Simulation summary

formula & symmetry & system & theory & remark & result & expt. \\
\hline
CdZn4S4Te & R3m & - & Stillinger-Weber (force field) & without LO-TO splitting & highest Γ-point phonon frequency 447 cm-1 & - \\
ordered In0.25Ga0.75As0.25P0.25Sb0.5(010) surface & No. 8 & 4.2 Å film & r²SCAN & - & CBM depth below vacuum 3.67 eV & - \\
HfSiO4 (hafnium orthosilicate) & No. 14 & (001) surface plane, 7.5 Å film & PBE & - & CBM depth below vacuum 2.59 eV & - \\
ordered Zr0.5Ti0.5Si(100) surface & No. 31 & 5.5 Å film & PBE & - & computed bandgap energy 0.00 eV & - \\
ordered Zn0.5Cd0.25Hg0.25Se & No. 111 & - & Stillinger-Weber (force field) & - & average volume per atom 25.2 A^3/atom & - \\
Cd6Te5Se & P31m & (10-10) surface, 6.9 Å film & SCAN & - & CBM depth below vacuum 3.83 eV & - \\
Y-Al compound Y3Al2 & No. 136 & (100) surface plane, 16.5 Å film & SevenNet-0 (machine-learned potential) & - & surface energy σ 0.91 J m-2 & - \\
Sb2Se2Te & No. 166 & - & PBE+D3(BJ) & doubtful: the gap is so narrow that the bands may be crossed or inverted & computed bandgap energy 0.13 eV & - \\
Ba-Mg-Ga compound BaMg14Ga & No. 38 & Sn incorporated on the Mg sublattice (site 2 of 7), 1.79% Sn & PBE & - & DOS near EF (about ±0.4 eV) 0.476 states/eV per atom & - \\
NiTiGeSi & No. 31 & - & r²SCAN & - & average volume per atom 13.6 A^3/atom & - \\
ilmenite nickel titanium oxide & - & - & LDA+U & - & net magnetic moment μ 0.40 μ_B/atom & saturation moment per atom = 0.446 μB (in a saturating field, 1.5 K, pulsed-field magnetisation) \\
ordered Ga0.5Al0.5 & No. 166 & Hg incorporated on the Ga sublattice, 1 in 25 & PBE+D3 & doubtful: it includes the strain energy of another functional's geometry & energy of substitution 0.34 eV & - \\
ordered PtS0.5Te0.5 & No. 160 & atomically thin sheet, 4 layers & PBE & - & computed bandgap energy 0.00 eV & - \\
ordered Ba0.25Sr0.25Ca0.5TiO3 & No. 139 & - & PBE & doubtful & directional harmonic mean hole mass ⟨1/mh*⟩⁻¹ 1.211 m_0 & - \\
RuAsP(100) surface & No. 31 & 7.3 Å film & MACE-MPA-0 (machine-learned potential) & - & surface energy σ 1.41 J m-2 & - \\
AgIn & - & (100) film, about 7 Å thick (on the ordered crystal's own axes), with Bi for the outermost In & LDA & - & workfunction 4.42 eV & - \\
potassium indium sulfide (KInS2) & No. 166 & (11-20) surface plane, 7.8 Å film & LDA & - & CBM depth below vacuum 3.07 eV & - \\
ordered Sn0.5Ge0.5(10-10) surface & No. 164 & 11.1 Å film, hydrogen-capped & PET-MAD-S 1.6 (machine-learned potential) & - & surface energy referenced to the bulk and molecular H2 0.285 J m-2 & - \\
HfSeS & P-3m1 & I substituting for Se (site 1 of 2), 1 in 16 & PBE+D3(BJ) & doubtful & net spin magnetisation per cell 0.243 μ_B; largest atomic spin magnetic moment 0.020 μ_B & - \\
Mg-Ru compound Mg3Ru2 & No. 213 & - & PBE & - & computed bandgap energy 0.00 eV & - \\
ordered Hg0.5Zn0.5Te & No. 156 & neutral Te-site vacancy (site 3 of 6), 36-atom cell, from the pure elements & PBE & - & formation enthalpy 1.63 eV & - \\
TaNbC2 & R-3m & W substituting for Nb, 1 in 7 & PET-MAD-S 1.6 (machine-learned potential) & - & energy of substitution 1.79 eV & - \\
TiSe (titanium(II) selenide) & No. 62 & (100) surface plane, 12.8 Å film & PBEsol & - & DOS near EF (about ±0.2 eV) 0.956 states/eV per atom & - \\
PbGeSSe(100) surface & No. 31 & 6.1 Å film & HSE06 & - & CBM depth below vacuum 3.81 eV & - \\
face-centered cubic platinum & - & neutral single vacancy, 27-atom cell & MS2 & - & DOS near EF (about ±0.4 eV) 1.424 states/eV per atom & - \\
ordered ZnSi0.75Ge0.25N2 & No. 1 & - & PET-MAD-S 1.6 (machine-learned potential) & - & compression modulus 179 GPa & - \\
GeBr2 & - & sheet & HSE06 & - & CBM depth below vacuum 3.78 eV & - \\
TiMo5 & P4/mmm & - & PBE & - & unit cell dimension a 3.158 Å; unit cell dimension c 9.512 Å; mass per unit volume 9.239 g/cm^3; ⟨dNN⟩ 2.726 Å; mean Ti–neighbor distance (8 nearest neighbors) 2.759 Å & - \\
Ca2NF & R-3m & (11-20) surface, 7.1 Å film & PBE+D3 & - & ionisation energy 2.86 eV & - \\
WSSe & No. 160 & - & PBE+D3(BJ) & - & computed minimum direct band gap 1.812 eV & WSSe (alloy, P63/mmc): optical gap = 1.77 eV (1 layer, micro-photoluminescence peak) \\
B4AlSb3As2 & No. 44 & - & PET-OMAD-S (machine-learned potential) & - & Voigt–Reuss–Hill shear modulus 61.01 GPa; E_Hill 151.3 GPa; highest Gamma-point phonon wavenumber of the calculated cell 645.1 cm-1; mixing enthalpy with respect to Cm B4AlSb5 and Cm B4AlAs5 21.12 meV atom⁻¹; Poisson's ratio (Hill) 0.240; empirical-model Hv 9.213 GPa & - \\
ordered Cd0.5Zn0.5S & No. 115 & neutral Cd-on-Zn antisite, 32-atom cell & r²SCAN & - & computed maximum gap around the Fermi energy 1.913 eV; computed HOMO-LUMO gap 1.913 eV & - \\